{"compound": "Mg10Si3O18H4", "space_group": "Pnn2", "method": "GGA-PBE", "volume [Å³ per atom]": 9, "lab value": "volume 8.94 Å³/atom (diffraction)"}
{"compound": "cubic BaF2", "space_group": "Fm-3m", "method": "revPBE+D3", "electronic permittivity": 2.32, "lab value": "electronic permittivity 2.15 (fluorite, 298 K)"}
{"compound": "Pt2Si", "space_group": "I4/mmm", "method": "PET-OMat (a learned potential that was trained on PBE), at its own relaxed structure and not DFT's", "formation energy [eV per atom]": -0.7, "lab value": "formation enthalpy -190 kJ/mol (298.15 K, calorimetry)"}
{"compound": "HfRh3", "space_group": "Pm-3m", "method": "PBE0", "formation energy [eV per atom]": -0.9}
{"compound": "NbCsB2O6", "space_group": "Pmn2_1", "method": "r²SCANh", "volume [Å³ per atom]": 15, "lab value": "volume 14.58 Å³/atom (diffraction)"}
{"compound": "NaCl-type YbS", "method": "PBE+D3", "elastic constant C33 [GPa]": 193, "elastic constant C44 [GPa]": 39.5, "elastic constant C66 [GPa]": 39.5}
{"compound": "NiLuC2", "space_group": "Amm2", "method": "AM05", "longitudinal speed of sound [km/s]": 5.86, "transverse speed of sound [km/s]": 3.41, "Debye temperature [K]": 498, "lab value": "NiLuC2 (monoclinic CDW superstructure, Cm): Debye temperature 500 K (single crystal, calorimetric, low temperature specific heat)"}
{"compound": "B1 LiCl", "method": "AM05", "lattice constant a [Å]": 5.121, "lab value": "a = 5.14 Å (298 K)"}